Simulation summary

Formula & Space group & Theory & Result & experiment \\
\hline
Cs5AuP2 & R-3m & r²SCAN & elastic constant C33 44.37 GPa; elastic constant C44 3.59 GPa; Poisson's ratio (Hill) 0.342; longitudinal sound velocity vl (polycrystalline) 2.344 km/s; transverse wave speed cT in a polycrystalline solid 1.149 km/s; Debye temperature ΘD from the average sound velocity 114.0 K & - \\
Zr₂SiGeO₈ & #119 & r²SCAN & elastic constant C33 456.7 GPa; elastic constant C44 97.83 GPa; Poisson's ratio (Hill) 0.305; longitudinal sound velocity vl (polycrystalline) 8.369 km/s; transverse wave speed cT in a polycrystalline solid 4.430 km/s; Debye temperature ΘD from the average sound velocity 655.2 K & - \\
Y₅Bi₄S & #87 & PBEsol & elastic constant C33 154.7 GPa; elastic constant C44 22.67 GPa; Poisson's ratio (Hill) 0.260; longitudinal sound velocity vl (polycrystalline) 3.842 km/s; transverse wave speed cT in a polycrystalline solid 2.188 km/s; Debye temperature ΘD from the average sound velocity 237.4 K & - \\
ZrSnSiGeO₈ & #119 & PBEsol & elastic constant C33 444.6 GPa; elastic constant C44 85.07 GPa; maximum zone-centre vibrational frequency of the computational cell 951.5 cm^-1; formation energy referenced to the I-4m2 phases of Sn₂SiGeO₈ and Zr₂SiGeO₈ -4.035 meV per atom; Poisson's ratio (Hill) 0.308; longitudinal sound velocity vl (polycrystalline) 7.613 km/s & - \\
Zr4C2TeSe & P-6m2 & PBEsol & elastic constant C33 292.6 GPa; elastic constant C44 131.0 GPa; Poisson's ratio (Hill) 0.223; longitudinal sound velocity vl (polycrystalline) 6.371 km/s; transverse wave speed cT in a polycrystalline solid 3.804 km/s; Debye temperature ΘD from the average sound velocity 489.6 K & - \\
BaPd₂Au₄ & #139 & PBEsol & elastic constant C33 194.9 GPa; elastic constant C44 32.24 GPa; Poisson's ratio (Hill) 0.363; longitudinal sound velocity vl (polycrystalline) 3.459 km/s; transverse wave speed cT in a polycrystalline solid 1.603 km/s; Debye temperature ΘD from the average sound velocity 200.7 K & - \\
RhIn₂ & #140 & PBEsol & elastic constant C33 159.8 GPa; elastic constant C44 46.72 GPa; Poisson's ratio (Hill) 0.314; longitudinal sound velocity vl (polycrystalline) 3.981 km/s; transverse wave speed cT in a polycrystalline solid 2.072 km/s; Debye temperature ΘD from the average sound velocity 256.5 K & - \\
Nb₂AlW₁₂ & #87 & PBEsol & elastic constant C33 462.8 GPa; elastic constant C44 121.3 GPa; maximum zone-centre vibrational frequency of the computational cell 317.6 cm^-1; formation energy referenced to the I4/m phases of AlW₄ and NbW₄ 24.52 meV per atom; Poisson's ratio (Hill) 0.308; longitudinal sound velocity vl (polycrystalline) 5.141 km/s & - \\
Ta₃V₈Au & #156 & PBEsol & elastic constant C33 304.2 GPa; elastic constant C44 66.06 GPa; Poisson's ratio (Hill) 0.340 & - \\
PtIn₄Ga & #123 & r²SCAN & elastic constant C33 89.83 GPa; elastic constant C44 27.89 GPa; Poisson's ratio (Hill) 0.350; longitudinal sound velocity vl (polycrystalline) 3.392 km/s; transverse wave speed cT in a polycrystalline solid 1.628 km/s; Debye temperature ΘD from the average sound velocity 191.4 K & - \\
NaLiZnTe2 & P3m1 & HSE06 & elastic constant C33 39.34 GPa; elastic constant C44 9.59 GPa; Poisson's ratio (Hill) 0.277; longitudinal sound velocity vl (polycrystalline) 3.197 km/s; transverse wave speed cT in a polycrystalline solid 1.776 km/s; Debye temperature ΘD from the average sound velocity 197.6 K & - \\
BaAu2AgGa & I-4m2 & PBEsol & elastic constant C33 94.07 GPa; elastic constant C44 16.56 GPa; Poisson's ratio (Hill) 0.419; longitudinal sound velocity vl (polycrystalline) 2.924 km/s; transverse wave speed cT in a polycrystalline solid 1.094 km/s; Debye temperature ΘD from the average sound velocity 129.9 K & - \\
cupric oxide & #131 & r²SCAN & elastic constant C33 387.9 GPa; elastic constant C44 9.59 GPa; Poisson's ratio (Hill) 0.431; longitudinal sound velocity vl (polycrystalline) 5.674 km/s; transverse wave speed cT in a polycrystalline solid 1.977 km/s; Debye temperature ΘD from the average sound velocity 303.4 K & CuO (C2/c): Poisson's ratio 0.31 (polycrystal, measured elastic data extrapolated to full density), Debye temperature 390 K (calorimetric, low-temperature heat capacity) \\
Hf₂PdCu₂ & #127 & PBEsol & elastic constant C33 215.9 GPa; elastic constant C44 71.18 GPa; Poisson's ratio (Hill) 0.333; longitudinal sound velocity vl (polycrystalline) 4.436 km/s; transverse wave speed cT in a polycrystalline solid 2.219 km/s; Debye temperature ΘD from the average sound velocity 294.4 K & - \\
Ta₃W₄N₇ & #187 & PBEsol & elastic constant C33 765.7 GPa; elastic constant C44 163.6 GPa; Poisson's ratio (Hill) 0.273 & - \\
Ca₄Ag₂Ga & #166 & PBEsol & elastic constant C33 57.22 GPa; elastic constant C44 19.15 GPa; Poisson's ratio (Hill) 0.264; longitudinal sound velocity vl (polycrystalline) 3.878 km/s; transverse wave speed cT in a polycrystalline solid 2.196 km/s; Debye temperature ΘD from the average sound velocity 242.2 K & - \\